Simulation summary

Within SCAN+rVV10, TiSnSe2S2 (space group No. 8) (1/1 superlattice) is found to have a DOS within ~0.4 eV of EF of 0.230 states/eV per atom.
cubic perovskite lanthanum aluminate was studied in PBEsol, where its average volume per atom equals 11 A^3/atom. Experiment gives it a volume of 11.08 Å³/atom (diffraction).